Calculated properties

Within HSE, thallium(I) fluoride-I is found to have a calculated bandgap energy of 2.46 eV. In the lab, ScPdGe (P-62m) shows a band gap of 0 eV (a metal, no gap). Within r²SCAN, orthorhombic ScPdGe in Pnma is found to have a calculated bandgap energy of 0.00 eV. monoclinic Na<sub>3</sub>LuTiO<sub>5</sub> in C2/m was studied in DD-r2SCANH with spin-orbit coupling, where its calculated bandgap energy equals 5.87 eV. Within r²SCAN, GaSn2TaO8 in P2 is found to have a calculated bandgap energy of 3.42 eV.